DFT results

formula & space group & system & functional & remark & result & measured \\
\hline
delta-InNi & Pm-3m & (111) face, top layer In, then Ni and, on the other side, top layer Ni, then In & DFT-r2SCAN & - & mean surface energy γ 1.31 J m⁻²; mean tensile surface stress averaged over in-plane directions 2.8 N/m & - \\
Sr6Al7O16F & I-42d & O vacancy, site 16e at 0.07 0.19 0.31 & r2SCAN with HSE06 band edges & further charges may be stable & E(+2/0) - E$_{VBM}$ 4.46 eV; E$_{CBM}$ - E(+2/0) 0.80 eV & - \\
Al(IO3)3 & P63 & (11-20) surface, ending in O over IO, half a plane of O, O, 2 I, half a plane of O, O, O and O, from the bulk band edges & DFT-HSE06 & - & ionisation energy 9.25 eV & - \\
AgCu$_7$ & P4/mmm & (101) face, top layer half a plane of Cu, then Cu, Cu, Cu and Ag & DFT-r2SCAN & - & surface formation energy 1.62 J m⁻² & - \\
AlInS$_3$ & Cmc2$_1$ & (010) face, top layer S, then S and Al & r2SCAN+rVV10 & - & surface formation energy 0.13 J m⁻² & - \\
Sn$_2$TeSe$_6$ & C2/m & vacant Sn site, optimal growth conditions for forming the defect & r2SCAN+rVV10 with HSE06 band edges & - & formation energy E$_f$ of the defect with charge +2 for a Fermi level at the top of the valence band 1.53 eV; formation energy E$_f$ of the defect with charge +1 for a Fermi level at the top of the valence band 1.96 eV; formation energy E$_f$ of the defect with charge 0 for a Fermi level at the top of the valence band 1.16 eV; formation energy E$_f$ of the defect with charge -1 for a Fermi level at the top of the valence band 2.33 eV; formation energy E$_f$ of the defect with charge -2 for a Fermi level at the top of the valence band 2.83 eV; formation energy E$_f$ of the defect with charge -3 for a Fermi level at the top of the valence band 3.85 eV & - \\
C11b WSi$_2$ & - & - & DFT-r2SCAN & - & cell volume per atom 13.4 Å3/atom & volume = 13.48 Å³/atom (diffraction) \\
ZnGaInO$_4$ & P2/m & vacancy–Zn defect pair ($\mathrm{Va_{Ga}}$–$\mathrm{Zn_{Ga}}$), atomically ordered alloy & DFT-r2SCAN & the host may rearrange around Zn_Ga–v_Ga(-1) & E(−1/−3) - E$_{VBM}$ 0.92 eV & - \\
fluorite-type Ga$_2$Pt & - & (110) face, top layer Ga2Pt, then Ga2Pt & DFT-r2SCAN & - & direction-averaged surface stress (tensile positive) 0.6 N/m & - \\
In2AsP & P-4m2 & As vacancy, in the growth that favours it most & r2SCAN+rVV10 with HSE06 band edges & further charges may be stable & formation energy E$_f$ of the defect with charge +3 for a Fermi level at the top of the valence band 1.54 eV; formation energy E$_f$ of the defect with charge +2 for a Fermi level at the top of the valence band 1.57 eV; formation energy E$_f$ of the defect with charge +1 for a Fermi level at the top of the valence band 1.29 eV; formation energy E$_f$ of the defect with charge 0 for a Fermi level at the top of the valence band 1.99 eV; formation energy E$_f$ of the defect with charge -1 for a Fermi level at the top of the valence band 2.53 eV; formation energy E$_f$ of the defect with charge -2 for a Fermi level at the top of the valence band 4.12 eV & - \\
Ni$_{0.75}$Mg$_{0.25}$MoO$_4$ & P2/c & random solid solution & r2SCAN+U & - & formation energy from the elements -1.91 eV per atom & - \\
V$_5$As$_3$ & I4/mcm & (100) face, top layer V, then As & DFT-r2SCAN & - & surface formation energy 1.52 J m⁻² & - \\
M-Ta$_3$LiO$_8$ & - & Cl substitutional on O, at (0.15, 0.05, 0.06), Wyckoff 8f, defect E$_{form}$ minimized over allowed chemical potentials & r2SCAN with HSE06 band edges & - & formation energy E$_f$ of the defect with charge +1 for a Fermi level at the top of the valence band -2.66 eV; formation energy E$_f$ of the defect with charge 0 for a Fermi level at the top of the valence band 1.87 eV; formation energy E$_f$ of the defect with charge -1 for a Fermi level at the top of the valence band 6.70 eV & - \\
La3BiSe6 & Cmc21 & (010) surface, ending in 3 Se over Bi & r2SCAN+rVV10 & - & occupied surface-state energy relative to the VBM 0.26 eV; direction-averaged surface stress (tensile positive) 0.5 N/m & - \\
SnCu$_2$BaS$_4$ & P3$_1$21 & (0001) face, top layer half a plane of Ba, then S & DFT-r2SCAN & - & direction-averaged surface stress (tensile positive) 0.5 N/m & - \\
AlNi$_4$Zr$_5$ & P4/m & (110) face, top layer ZrAl, then Zr & DFT-r2SCAN & - & vacuum work function 3.87 eV & - \\